Calculated properties

| Crystal | Symmetry | System | Theory | Remark | Result | measured |
|---|---|---|---|---|---|---|
| BiCa$_2$NbO$_6$ | R$\bar{3}$ | - | MACE-MPA-0 (machine-learned potential) | - | lowest optical phonon frequency at Γ (imaginary shown as negative) 49.33 cm⁻¹ | - |
| Sn2STe3 | P-3m1 | - | DFT-LDA | - | average DOS within approximately ±0.4 eV of the Fermi level 0.561 states/eV per atom | - |
| BiGaO$_6$Zn$_2$ | R3 | - | r2SCAN meta-GGA | - | E$_f$ -1.46 eV per atom | - |
| AuF$_6$Fe | R$\bar{3}$ | on the lattice of RuAuF6 | vdW-DF-C09 | - | total magnetic moment per atom 0.38 μ_B/atom | - |
| N$_2$SeZr$_2$ | P6$_3$/mmc | +1% biaxial strain in the (0001) plane | AM05 | - | strain-induced change in total energy 2.854 meV per atom; mean in-plane normal stress in the tension-positive convention 3.154 GPa | - |
| Cu$_5$F$_8$La | I$\bar{4}$m2 | - | HSE06 hybrid DFT | without LO-TO splitting | maximum zone-center phonon frequency (no LO-TO splitting) 527 cm⁻¹ | - |
| As$_3$Ga$_5$PSb | R3m | on the lattice of In5PAs3Sb | AM05 | - | calculated band gap 0.00 eV | - |
| Cl$_6$HfLi$_2$ | R$\bar{3}$ | -1% uniaxial strain along [11-20] | r2SCAN+D3(BJ) | - | calculated lowest direct band-gap energy E$_{dir}$ 4.676 eV | - |
| Co$_3$Cu$_8$Ni | P$\bar{3}$m1 | - | PBEsol+SOC | - | total magnetic moment per atom 0.39 μ_B/atom | - |
| Nb$_2$Pd$_3$ | Immm | -3% uniaxial strain along [010] | MACE-MPA-0 (machine-learned potential) | without LO-TO splitting | maximum zone-center phonon frequency (no LO-TO splitting) 184 cm⁻¹ | - |
| CdMn$_4$Nb | F$\bar{4}$3m | on the lattice of NbMn4In | WC | - | total magnetic moment per atom 1.36 μ_B/atom | - |
| BiIn$_2$S$_6$Sb | Pmn2$_1$ | - | DFT (PBEsol) | - | harmonic average of the effective mass of holes over crystal directions 0.941 m₀; shear modulus (VRH average) 16.98 GPa; E$_{Hill}$ 44.08 GPa; Γ-point frequency of the computational cell's topmost phonon branch 311.0 cm⁻¹; energy of mixing ΔE$_{mix}$ (reference states: InSbS$_3$ and InBiS$_3$, both in space group Pnma) 2.001 meV per atom; polycrystalline Poisson's ratio ν (Hill average) 0.298 | - |
| Nb2Pt | I4/mcm | -1.6% biaxial strain in the (001) plane | r2SCAN+SOC | - | average DOS within approximately ±0.2 eV of the Fermi level 0.855 states/eV per atom; strain-induced change in total energy 12.98 meV per atom; mean in-plane normal stress in the tension-positive convention -7.431 GPa | - |
| MoN$_2$Zr | P$\bar{6}$m2 | - | BLYP | - | average DOS within approximately ±0.2 eV of the Fermi level 0.538 states/eV per atom; Fermi-surface average of v$_F$ 2.556 10⁵ m/s | - |
| Au$_4$CsP$_2$Rb | I$\bar{4}$m2 | - | DFT (PBEsol) | - | atomic volume 31.7 Å³ per atom | - |
| PbSbTe$_3$ | P2$_1$/m | - | HSE06 hybrid DFT | doubtful: it includes the strain energy of another functional's geometry | E$_f$ -0.15 eV per atom | - |
| S$_3$Sr | P$\bar{4}$2$_1$m | - | r2SCAN meta-GGA | - | orientationally averaged electronic relative permittivity ε$_r$,∞ 5.690; static refractive index n(0) averaged over directions 2.385 | - |
| L12 CrPt$_3$ | - | - | rVV10 | - | atomic volume 15.4 Å³ per atom | volume = 14.52 Å³/atom (diffraction) |
| CdMg$_2$Se$_3$TeZn | Pmm2 | - | DFT-LDA | - | calculated band gap 1.45 eV | - |
| AlCu$_2$GaO$_2$Se$_2$ | C2 | - | MACE-MPA-0 (machine-learned potential) | - | atomic volume 17.2 Å³ per atom | - |
| H$_2$ILi | Pmmn | - | PBEsol+D3(BJ) | doubtful | harmonic average of the effective mass of holes over crystal directions 0.724 m₀ | - |
| BaFScSe$_2$ | P4/mmm | - | r2SCAN meta-GGA | without LO-TO splitting | maximum zone-center phonon frequency (no LO-TO splitting) 356 cm⁻¹ | - |
| K$_2$S$_4$SnSr | I$\bar{4}$2m | -1.5% biaxial strain in the (001) plane | DD-PBE0 | - | calculated band gap 4.04 eV | - |
| CuHfNiPt | Pmmm | - | r2SCAN+SOC | - | atomic volume 14.3 Å³ per atom | - |